Simulation summary

PET-OMat-S (machine-learned potential) predicts that SrRhCoSi2 [I-4m2, No. 119] has a second-order elastic constant C44 of 72.79 GPa, a ν_VRH of 0.192, a polycrystalline P-wave velocity of 5.166 km s⁻¹, a polycrystalline transverse sound velocity of 3.190 km s⁻¹ and a Debye temperature ΘD from the average sound velocity of 403.7 K. EAM (force field) predicts that Co2CuAl4 [I4/mmm] has a second-order elastic constant C44 of 45.13 GPa, a ν_VRH of 0.344, a polycrystalline P-wave velocity of 5.282 km s⁻¹, a polycrystalline transverse sound velocity of 2.575 km s⁻¹ and a Debye temperature ΘD from the average sound velocity of 355.4 K. PET-OMat-S (machine-learned potential) predicts that V3Ga2 [P4/mbm, No. 127] has a second-order elastic constant C44 of 125.5 GPa and a ν_VRH of 0.341. DFT-HSE06 gives Cu2MnSiS4 [I-42m, No. 121] a second-order elastic constant C44 of 40.06 GPa, a largest local spin magnetic moment μ_spin of 4.484 μ_B, a ν_VRH of 0.324, a polycrystalline P-wave velocity of 5.564 km s⁻¹, a polycrystalline transverse sound velocity of 2.839 km s⁻¹ and a Debye temperature ΘD from the average sound velocity of 356.0 K. When Cu2MnSiS4 (Pmn21) is measured, the ordered moment is 4.1 μB (for Mn, 2 K, neutron powder diffraction). MACE-MPA-0 (machine-learned potential) gives Ba5O4 [I4/m, No. 87] a second-order elastic constant C44 of 28.55 GPa, a ν_VRH of 0.255, a polycrystalline P-wave velocity of 3.396 km s⁻¹, a polycrystalline transverse sound velocity of 1.948 km s⁻¹ and a Debye temperature ΘD from the average sound velocity of 217.8 K. SevenNet-l3i5 (machine-learned potential) predicts that Ba3La3YO9 [R3] has a second-order elastic constant C44 of 24.82 GPa, a highest Γ-point phonon frequency of the simulation cell of 591.6 cm⁻¹, a mixing enthalpy with respect to R3 Ba3Y4O9 and R3 Ba3La4O9 of 15.00 meV atom⁻¹, a ν_VRH of 0.328, a polycrystalline P-wave velocity of 4.891 km s⁻¹ and a polycrystalline transverse sound velocity of 2.473 km s⁻¹. MACE-MPA-0 (machine-learned potential) predicts that YCo2Ge2 [P4/nmm] has a second-order elastic constant C44 of 56.90 GPa, a ν_VRH of 0.338, a polycrystalline P-wave velocity of 5.079 km s⁻¹, a polycrystalline transverse sound velocity of 2.514 km s⁻¹ and a Debye temperature ΘD from the average sound velocity of 333.8 K. When YCo2Ge2 (I4/mmm) is measured, the Debye temperature is 400 K (single crystal, calorimetric, relaxation calorimetry). MACE-MPA-0 (machine-learned potential) predicts that CoPt8 [I4/mmm, No. 139] has a second-order elastic constant C44 of 95.02 GPa, a ν_VRH of 0.373, a polycrystalline P-wave velocity of 4.225 km s⁻¹, a polycrystalline transverse sound velocity of 1.903 km s⁻¹ and a Debye temperature ΘD from the average sound velocity of 257.6 K. PET-OMat-S (machine-learned potential) predicts that HgGeS [P3m1, No. 156] has a second-order elastic constant C44 of 0.54 GPa and a ν_VRH of 0.291. MACE-MPA-0 (machine-learned potential) gives scandium monosilicate [I41/amd, No. 141] a second-order elastic constant C44 of 83.97 GPa, a ν_VRH of 0.270, a polycrystalline P-wave velocity of 9.144 km s⁻¹, a polycrystalline transverse sound velocity of 5.134 km s⁻¹ and a Debye temperature ΘD from the average sound velocity of 728.4 K. MACE-MPA-0 (machine-learned potential) predicts that HfPt2Au [P4/mmm, No. 123] has a second-order elastic constant C44 of 82.96 GPa and a ν_VRH of 0.344. DFT-PBEsol gives W3Te4 [R-3, No. 148] a second-order elastic constant C44 of 33.74 GPa, a ν_VRH of 0.311, a polycrystalline P-wave velocity of 2.619 km s⁻¹, a polycrystalline transverse sound velocity of 1.372 km s⁻¹ and a Debye temperature ΘD from the average sound velocity of 156.4 K. DFT-PBEsol gives Y2CuGa [Fm-3m, No. 225] a second-order elastic constant C44 of 43.21 GPa, a ν_VRH of 0.291, a polycrystalline P-wave velocity of 4.514 km s⁻¹, a polycrystalline transverse sound velocity of 2.449 km s⁻¹ and a Debye temperature ΘD from the average sound velocity of 293.6 K. DFT-PBEsol predicts that Rb2LiTiCl6 [P-3m1, No. 164] has a second-order elastic constant C44 of 0.84 GPa, a largest local spin magnetic moment μ_spin of 0.821 μ_B and a ν_VRH of 0.362. SevenNet-0 (machine-learned potential) predicts that YAuSi [P-6m2, No. 187] has a second-order elastic constant C44 of 22.36 GPa, a ν_VRH of 0.397, a polycrystalline P-wave velocity of 3.920 km s⁻¹, a polycrystalline transverse sound velocity of 1.623 km s⁻¹ and a Debye temperature ΘD from the average sound velocity of 198.2 K. MACE-MPA-0 (machine-learned potential) gives Sc3RuCoAl3Ga [P-6] a second-order elastic constant C44 of 75.70 GPa, a highest Γ-point phonon frequency of the simulation cell of 317.8 cm⁻¹, a mixing enthalpy with respect to P-6 Sc3RuCoGa4 and P-6 Sc3RuCoAl4 of -34.55 meV atom⁻¹, a ν_VRH of 0.272, a polycrystalline P-wave velocity of 6.086 km s⁻¹ and a polycrystalline transverse sound velocity of 3.407 km s⁻¹. MEAM (force field) gives FePt5 [P-62m] a second-order elastic constant C44 of 64.60 GPa, a ν_VRH of 0.371, a polycrystalline P-wave velocity of 4.356 km s⁻¹, a polycrystalline transverse sound velocity of 1.970 km s⁻¹ and a Debye temperature ΘD from the average sound velocity of 271.0 K. PET-MAD-S 1.6 (machine-learned potential) gives Pd3Cd [P63/mmc, No. 194] a second-order elastic constant C44 of 39.81 GPa, a ν_VRH of 0.372, a polycrystalline P-wave velocity of 4.171 km s⁻¹, a polycrystalline transverse sound velocity of 1.881 km s⁻¹ and a Debye temperature ΘD from the average sound velocity of 251.2 K. PET-OMAD-S (machine-learned potential) predicts that SrAgCu [P-6m2] has a second-order elastic constant C44 of 22.46 GPa, a ν_VRH of 0.312, a polycrystalline P-wave velocity of 3.433 km s⁻¹, a polycrystalline transverse sound velocity of 1.796 km s⁻¹ and a Debye temperature ΘD from the average sound velocity of 208.9 K. DFT-r2SCAN gives AgAlTe2 [I-42d] a second-order elastic constant C44 of 24.31 GPa, a ν_VRH of 0.333, a polycrystalline P-wave velocity of 3.671 km s⁻¹, a polycrystalline transverse sound velocity of 1.836 km s⁻¹ and a Debye temperature ΘD from the average sound velocity of 195.9 K. PET-OMat-S (machine-learned potential) gives Nb2Ru [P-3m1, No. 164] a second-order elastic constant C44 of 96.17 GPa, a ν_VRH of 0.326, a polycrystalline P-wave velocity of 5.815 km s⁻¹, a polycrystalline transverse sound velocity of 2.958 km s⁻¹ and a Debye temperature ΘD from the average sound velocity of 386.1 K. DFT-PBEsol gives Ba3As [R-3m, No. 166] a second-order elastic constant C44 of 1.08 GPa. PET-OMat-S (machine-learned potential) gives TaCrAlC [P63mc, No. 186] a second-order elastic constant C44 of 124.9 GPa, a ν_VRH of 0.226, a polycrystalline P-wave velocity of 5.905 km s⁻¹, a polycrystalline transverse sound velocity of 3.514 km s⁻¹ and a Debye temperature ΘD from the average sound velocity of 492.2 K. PET-OMAD-S (machine-learned potential) predicts that KBiSeTe [R3m, No. 160] has a second-order elastic constant C44 of 19.97 GPa, a ν_VRH of 0.258, a polycrystalline P-wave velocity of 3.029 km s⁻¹, a polycrystalline transverse sound velocity of 1.731 km s⁻¹ and a Debye temperature ΘD from the average sound velocity of 178.7 K. PET-OMat-S (machine-learned potential) predicts that Pt4Pd4Zn [I4/mmm] has a second-order elastic constant C44 of 60.98 GPa, a ν_VRH of 0.381, a polycrystalline P-wave velocity of 4.086 km s⁻¹, a polycrystalline transverse sound velocity of 1.793 km s⁻¹ and a Debye temperature ΘD from the average sound velocity of 242.9 K. PET-OMat-S (machine-learned potential) gives V3Mn2Al2 [R-3m] a second-order elastic constant C44 of 71.36 GPa, a ν_VRH of 0.274, a polycrystalline P-wave velocity of 6.837 km s⁻¹, a polycrystalline transverse sound velocity of 3.816 km s⁻¹ and a Debye temperature ΘD from the average sound velocity of 538.5 K. MEAM (force field) predicts that Pd5Cu4 [I4/mmm] has a second-order elastic constant C44 of 83.19 GPa, a ν_VRH of 0.375, a polycrystalline P-wave velocity of 4.622 km s⁻¹, a polycrystalline transverse sound velocity of 2.066 km s⁻¹ and a Debye temperature ΘD from the average sound velocity of 295.3 K. SevenNet-l3i5 (machine-learned potential) predicts that BeCd3S2Te2 [R3m, No. 160] has a second-order elastic constant C44 of 12.55 GPa, a ν_VRH of 0.352, a polycrystalline P-wave velocity of 3.623 km s⁻¹, a polycrystalline transverse sound velocity of 1.732 km s⁻¹ and a Debye temperature ΘD from the average sound velocity of 191.6 K. PET-OMAD-S (machine-learned potential) predicts that CaRuRhAs2 [I-4m2, No. 119] (remark: doubtful: it relaxed to a cell whose proportions differ from the given one's by over 8%) has a second-order elastic constant C44 of 36.31 GPa, a ν_VRH of 0.288, a polycrystalline P-wave velocity of 4.712 km s⁻¹, a polycrystalline transverse sound velocity of 2.573 km s⁻¹ and a Debye temperature ΘD from the average sound velocity of 328.0 K. PET-MAD-S 1.6+D3(BJ) (machine-learned potential) gives zirconium(IV) selenide [R-3m, No. 166] a second-order elastic constant C44 of 5.98 GPa and a ν_VRH of 0.265. DFT-PBEsol predicts that RuPdZnGa [F-43m, No. 216] has a second-order elastic constant C44 of 106.5 GPa, a ν_VRH of 0.308, a polycrystalline P-wave velocity of 5.464 km s⁻¹, a polycrystalline transverse sound velocity of 2.877 km s⁻¹ and a Debye temperature ΘD from the average sound velocity of 402.4 K. EAM (force field) predicts that Ni2AuCu [P4mm, No. 99] has a second-order elastic constant C44 of 66.26 GPa, a ν_VRH of 0.359, a polycrystalline P-wave velocity of 3.715 km s⁻¹, a polycrystalline transverse sound velocity of 1.740 km s⁻¹ and a Debye temperature ΘD from the average sound velocity of 249.3 K.